Computed values

| Compound | Space group | Case | Functional | Remark | Result | lab value |
|---|---|---|---|---|---|---|
| Na2Sn4O9 | P-3c1 | - | HSE06 | - | calculated minimum direct band gap 3.53 eV; bandgap calculated with spin–orbit coupling (SOC) 3.49 eV | - |
| TiV2N | P4/nmm | - | r2SCAN | - | net magnetization 0.00 Bohr magnetons per atom | - |
| KV2I6 | P-31m | - | r2SCAN | the magnetic order is undecided | maximum local magnetic moment 2.36 Bohr magnetons; μ_0M 0.16 T; unsigned degree of spin polarisation at E_F 100 %; energy change from FM to the most stable non-FM ordering 0.0 meV per magnetic atom | - |
| SrFeTeO6 | C2 | - | r2SCAN | - | calculated energy band gap 0.87 eV | - |
| Zr2Zn2In | Cmmm | - | linear response in r²SCAN | - | total EPC strength 0.35 | - |
| FeSi4P4 | P1 | - | r2SCAN | - | κ_L along a at 300 K (BTE, r2SCAN) 45.38 W m-1 K-1; κ_lat,b (300 K, BTE, r2SCAN) 44.15 W m-1 K-1; phonon thermal conductivity along the c axis at 300 K from r2SCAN Boltzmann transport calculations 45.58 W m-1 K-1; phonon mean free path at which the normalized cumulative κ_L reaches 0.5 (BTE with r2SCAN, T = 300 K) 153.3 nm; r2SCAN-BTE orientationally averaged lattice thermal conductivity at 300 K in the isotopically pure limit 44.88 W m-1 K-1; proportion of heat-carrying phonon scattering due to four-phonon interactions in an r2SCAN BTE calculation at 300 K 2.6 % | - |
| Pb2Mn2CrO9 | P-1 | - | r²SCAN+U | - | K_0 68 GPa | - |
| HfMoC2 | P63/mmc | temperature: 300, grain: 20 | Boltzmann equation in r²SCAN | - | r2SCAN BTE mode-averaged phonon linewidth normalized by frequency at 300 K 0.21 %; fraction of the phonon thermal conductivity carried by interband tunneling at 300 K (r2SCAN BTE) 0.11 % | - |
| HfPtGe | Pnma | - | r2SCAN | - | shear modulus 87 GPa; E 227 GPa | - |
| Sr2Cu2In | Immm | (001) surface | PBEsol | - | E_surf 0.66 J/m2 | - |
| Zn2VO4 | P4122 | - | r²SCAN+rVV10 | - | ρ_calc 5.57 g cm⁻³; energy relative to competing phases 17 meV per atom; cohesive energy per atom 4.90 eV per atom | Zn2VO4 (Fd-3m): density = 5200 kg/m³ |
| CaPdIn2 | Cmcm | - | r²SCAN+rVV10 | - | shear modulus 30 GPa; E 80 GPa | - |
| stannite Cu2ZnSiTe4 | I-42m | - | AMSET without the carriers' screening of phonons (r²SCAN's bands fitted to HSE06's, with spin-orbit coupling) | - | ratio of POP to total scattering rate for holes in the pristine crystal at T = 600 K 89 %; AMSET p-type PF_best/PF_worst at 600 K and the optimal doping for the best axis 1.1; maximum p-type power factor along the best axis at 600 K from AMSET 31.5 μW/(cm K²); AMSET electrical conductivity at 600 K for a hole concentration of 10¹⁹ cm⁻³ 148 S/cm; μ_h (p = 10¹⁹ cm⁻³, 600 K, AMSET) 92 cm² V⁻¹ s⁻¹ | - |
| LaIrIn2 | Cmcm | (010) surface | r2SCAN | - | E_surf 0.90 J/m2 | - |
| KSnSb | P63mc | - | HSE06+D3 | - | calculated minimum direct band gap 1.05 eV; bandgap calculated with spin–orbit coupling (SOC) 0.69 eV; ρ_calc 4.53 g cm⁻³; energy relative to competing phases -31 meV per atom | optical gap = 0.54 eV (from a Tauc plot for an indirect gap, at an unstated temperature, by diffuse reflectance) |
| NaZn3V4O12 | R-3 | - | r²SCAN+U | - | calculated energy band gap 0.59 eV | - |
| Li4Co3Sn3Sb2O16 | Cm | - | r²SCAN+U | - | net magnetization 0.00 Bohr magnetons per atom | - |
| Li5Mg2Ag5 | C2/m | (100) surface | r2SCAN | - | work function Φ 3.12 eV | - |
| Ag2ZnSiSe3S | Cm | - | r2SCAN | - | κ_L along a at 300 K (BTE, r2SCAN) 0.80 W m-1 K-1; κ_lat,b (300 K, BTE, r2SCAN) 0.74 W m-1 K-1; phonon thermal conductivity along the c axis at 300 K from r2SCAN Boltzmann transport calculations 0.60 W m-1 K-1; phonon mean free path at which the normalized cumulative κ_L reaches 0.5 (BTE with r2SCAN, T = 300 K) 5.6 nm; r2SCAN-BTE orientationally averaged lattice thermal conductivity at 300 K in the isotopically pure limit 0.71 W m-1 K-1; proportion of heat-carrying phonon scattering due to four-phonon interactions in an r2SCAN BTE calculation at 300 K 25.2 % | - |
| Cr3Si-type Nb3Pt | - | - | r2SCAN | - | mean atomic volume 17.3 Å3/atom | volume = 16.96 Å³/atom (diffraction) |
| PdMoO4 | P-1 | - | r²SCAN+U | - | mean atomic volume 12.6 Å3/atom | - |
| HfSiO4 | I41/amd | temperature: 300 | HSE06 | - | maximum directional lattice thermal conductivity κ_lat at T = 300 K (BTE with HSE06 force constants) 22.22 W m-1 K-1; κ_L,avg (300 K, isotopically pure, BTE, HSE06) 20.11 W m-1 K-1; τ_4ph⁻¹/τ_tot⁻¹ for heat-carrying phonons at T = 300 K (HSE06, Boltzmann equation) 3.2 %; phonon mean free path at 50% cumulative lattice thermal conductivity at 300 K (BTE, HSE06) 82.6 nm; 300 K lattice thermal conductivity (LTC) along a from the Peierls–Boltzmann equation using HSE06 18.85 W m-1 K-1; b-axis lattice thermal conductivity at 300 K (HSE06, phonon BTE) 18.85 W m-1 K-1 | thermal conductivity = 13.3 W/(m K) (polycrystal, 97.6% dense, 303 K, laser flash and hot disk) |
| K2NiF4-type Sr2RuO4 | - | - | r2SCAN | - | ρ_calc 5.88 g cm⁻³; energy relative to competing phases -10 meV per atom; cohesive energy per atom 5.38 eV per atom; electronic DOS g(E_F) 0.23 per eV per atom | density = 5.911 g/cm³ (K2NiF4 type) |
| Hf3Zr9O4 | R32 | - | r2SCAN | - | energy width of the hyperbolic regime 0.00 eV; chroma C* 1; CIE 1976 lightness (L*) 77; CIE a* 1; CIELAB b* -1; minimum plasma energy over polarizations 1.35 eV | - |